According to r²SCAN, ReSc3C4 (Immm) (without spin polarization) has a calculated band gap of 0.00 eV.

According to linear response in PBEsol, BeLi2Ge (P63/mmc) has an electron-phonon coupling λ of 0.24.

At the PET-MAD, anharmonic (SCPH), static frequency at 300 K, on a structure that the potential relaxed and DFT didn't level, AgNa3Se2 (P-4m2) (temperature: 300) shows a static frequency of the lowest optical mode at Γ at 300 K by SCPH in a learned potential of 52 cm⁻¹.

According to r2SCAN+rVV10, from the optical spectrum, NbTi2NaS6 (P-31m) has a plasma energy of the free electrons of 3.20 eV.

At the r²SCAN level, AgHoSiO4 (Pnma) shows a volume of 13.4 Å³ per atom.

According to HSE06, KSi2N3 (C2/c) has a calculated band gap of 5.17 eV.

According to r²SCAN, ZnTcMo (P4/mmm) (without spin polarization) has a density of 9.86 g/cm³, a cohesive energy of 4.47 eV/atom and a states at Fermi level of 0.748 per eV per atom.

According to r²SCAN, PtY (Cmcm) has a volume of 22.1 Å³ per atom.

At the r2SCAN+U level, CoAc2LuO6 (R-3) shows a formation energy of -3.18 eV per atom.

At the r²SCAN level, La2Sr2Sb3 (I213) shows a volume of 34.4 Å³ per atom.

According to a learned potential, at 300 K with vibrations, on a structure that the potential relaxed and DFT didn't, La2Ba2Sb3 (I213) has a volume at 300 K with vibrations by a learned potential of 35.47 Å³ per atom.

According to HSE06, WTaTlO6 (Imma) has a calculated band gap of 4.30 eV.

According to phonons alone in r2SCAN, at 300 K, Au2SrSi2 (I4/mmm) has a mean free path of electrons at 300 K in r2SCAN of 9.0 nm.

According to r²SCAN, Hg3Cs2Se4 (Ibam) has an electronic permittivity by r2SCAN of 5.65.

At the PBEsol level, thiospinel Ir2CuS4 (Fd-3m) shows a mean linear thermal expansion at 300 K in the full quasi-harmonic approximation by PBEsol of 7.3 10⁻⁶/K and a share of the other modes' expansion at 300 K that stiffening modes cancel, by PBEsol of 7 %.

At the evGW0 level, ZnB2Se4 (I-4) shows a calculated band gap of 3.60 eV.

At the r2SCAN+U level, double perovskite WMgBa2O6 (Fm-3m) shows a net magnetic moment of 0.00 μB per atom.

At the BEEF-vdW level, ThO (Fm-3m) (compare: mixture) shows a formation energy in BEEF-vdW of -2.621 eV per atom, a spread of the formation energy over BEEF-vdW's ensemble of 0.283 eV per atom, a spread of the energy above the mixture of its competing phases of 69 meV per atom and a share of the ensemble in which it lies below the mixture of its competing phases of 0.0 %.

At the B3LYP level, Cu3Cl4 (I-42m) shows a volume of 23.5 Å³ per atom.

At the r²SCAN level, Mg2As2O7 (C2) (no spin) shows a calculated least direct gap of 4.30 eV.

At the HSE06 level, AuAg3Br4 (Pm-3m) shows a calculated least direct gap of 2.88 eV.

At the r2SCAN+rVV10 level, Zn2Ni3Y (P6/mmm) shows a formation energy of -0.37 eV per atom.

At the r2SCAN+rVV10, from the optical spectrum level, Cd2Mg2Sr (I4/mmm) shows a plasma energy of the free electrons of 6.49 eV.

At the r²SCAN level, NiCoSi4 (P4/mmm) shows a formation energy of -0.42 eV per atom.

According to r2SCAN+rVV10, SnHfTe4 (Cmc21) has a net magnetic moment of 0.00 μB per atom.

At the r²SCAN level, BiPdLa (P63mc) shows a density of 9.51 g/cm³, an energy above competing phases of 55 meV/atom, a cohesive energy of 4.49 eV/atom and a states at Fermi level of 0.07 per eV per atom.

At the r2SCAN, for the best-conducting or the mean polarisation level, Al2Pd (Fm-3m) shows an energy of the lowest plasmon for the best-conducting or the mean polarisation of 2.85 eV.

At the r²SCAN level, NiCa (R-3m) shows a formation energy of -0.11 eV per atom.

According to r²SCAN, YbNiSiF (P4/nmm) has a density of 7.74 g/cm³, an energy above competing phases of 86 meV/atom, a cohesive energy of 4.96 eV/atom and a states at Fermi level of 0.55 per eV per atom.

At the r2SCAN+rVV10 level, Tl2HfSe3 (P21/m) shows a volume of 27.8 Å³ per atom. In the lab, it shows a volume of 27.78 Å³/atom (296 K, diffraction).

At the r²SCAN level, Ni2La2I (C2/m) shows a net magnetic moment of 0.00 μB per atom.

At the r2SCAN+rVV10 level, LiBaBi (P4/nmm) shows a volume of 32.2 Å³ per atom.